Calculated properties

Task: estimate the DFT-PBEsol result for NaMgAs in #129 (at 1 gigapascals).
Answer: atomic volume 22.1 Å³/atom
Experimentally, NaMgAs (P4/nmm) at ambient pressure has a volume of 23.18 Å³/atom (diffraction).

Q: What does DFT-PBE give for cubic ZrO2 in #225?
A: The hole conductivity effective mass (directional harmonic mean) is 0.712 m0.

Q: What does PET-OMAD-S (machine-learned potential) give for hexagonal close-packed Os?
A: The frequency of the lowest Γ-point optical mode (negative values denote imaginary frequencies) is 168.2 cm-1.

Q: What does DFT-PBEsol give for an ultrathin sheet of As2Se3 (constrained to the As2S3 lattice)?
A: The ⟨dNN⟩ is 2.396 Å, the out-of-plane distance between the outermost atoms is 2.924 Å and the mean distance between the selenium site and the 2 closest atoms is 2.427 Å.